Calculated properties

| Formula | Symmetry | Case | Functional | Remark | Largest on-site spin moment [μ_B] | measured |
|---|---|---|---|---|---|---|
| FeAlBi₂O₆ | Cm | on the lattice of Bi2RuFeO6 | DFT-PBE | - | 3.899 | - |
| MnNiF4 | Cmmm | - | DFT (r2SCAN) | - | 4.586 | - |
| sodium iron trifluoride | Cmcm | spins alternating (001) planes | PW91 | - | 3.658 | NaFeF3 (Pnma): ordered moment = 4.242 μB (for Fe, powder neutron diffraction) |
| H₄CoO₂Cl₂ | Immm | - | DFT-PBE | - | 2.438 | H4CoO2Cl2 (C2/m): ordered moment = 3.3 μB (single crystal, for Co, neutron diffraction) |
| H₂NiO₂ | P-3m1 | at 0.5 GPa | r²SCAN+rVV10 | - | 1.686 | H2NiO2 (beta, brucite type, P-3m1) at ambient pressure: ordered moment = 2 μB (powder, for Ni, neutron diffraction) |
| VTi₂ZrO₈ | Cmm2 | - | revPBE | - | 0.929 | - |
| TiZr₂TaO₈ | C2/m | - | DFT-PBEsol | - | 0.498 | - |
| FeF3 | Pm-3m | - | DFT (r2SCAN) | - | 4.354 | FeF3 (pyrochlore, Fd-3m): ordered moment = 3.32 μB (for Fe, neutron diffraction) |
| CoFeGeO₄ | Pnma | - | DFT (r2SCAN) | - | 3.670 | - |
| Co₄OF₆ | Ccce | - | DFT (r2SCAN) | - | 2.730 | - |
| Ag₃V₄CaO₁₂ | Im-3 | - | PBE+U | - | 0.750 | - |
| FePd₂LiO₄ | P4/nmm | - | PBE+U | - | 4.170 | - |
| cadmium selenochromite spinel | - | +2% uniaxial strain along [111], other dimensions held | DFT (r2SCAN) | - | 3.203 | - |
| titanous chloride | - | isolated sheet | revPBE | - | 0.760 | - |
| copper(II) diphosphate | C2 | on the lattice of Cu2V2O7 | vdW-DF | doubtful: it relaxed to a cell whose proportions differ from the given one's by over 8% | 0.536 | - |
| ordered Cr₂S₁.₅Se₁.₅ | R3 | -0.8% uniaxial strain along [0001] | LAK | - | 2.980 | - |
| FeSbO4 | Cmmm | +2.4% uniaxial strain along [010], other dimensions held | hybrid DFT (HSE06) | - | 4.071 | - |
| NbCrS₂O₁₀ | P4 | - | AM05 | - | 2.417 | - |
| PbNi₂LiF₉ | C2/c | - | PBE+U | - | 1.830 | - |
| manganous oxide | R-3m | - | DFT (LDA) | - | 4.505 | ordered moment = 4.7 μB (NaCl type, rhombohedrally distorted, for Mn) |
| BiTiLa₂O₆ | R3 | - | PBE+U | - | 0.451 | - |
| VCrSe₄ | Imma | at 2 GPa | hybrid DFT (HSE06) | doubtful: the run may have ended in a false, metastable or unconverged electronic or spin state | 2.853 | - |
| Ca3MgCrO6 | C2/c | - | PBE+U | - | 2.030 | - |
| ReSTe | P-6m2 | at 4 GPa | PBE+D3(BJ) | doubtful | 0.472 | - |
| HfCr12Al3 | P4/mmm | - | DFT-PBE | - | 2.240 | - |
| RhMnCu₃O₅ | P2/m | - | PBE+U | - | 4.200 | - |
| Tl₁₀FeLa₂ | I4/mmm | - | DFT-PBE | - | 2.470 | - |
| copper iron tin sulphide | Fmm2 | - | DFT (r2SCAN) | - | 3.103 | - |
| MnCdCl₄ | - | isolated sheet, +3.6% biaxial strain in its plane | DFT-PBE | - | 4.486 | - |
| magnesium chromite | I4₁/amd | - | PBEsol+U | - | 2.767 | ordered moment = 2.08 μB (for Cr, neutron diffraction) |
| VMnO₃ | R-3 | at 6 GPa | DFT-PBE | - | 3.967 | - |
| Ga₇Ni₂Mn₃ | C2/c | - | DFT-PBE | - | 3.220 | - |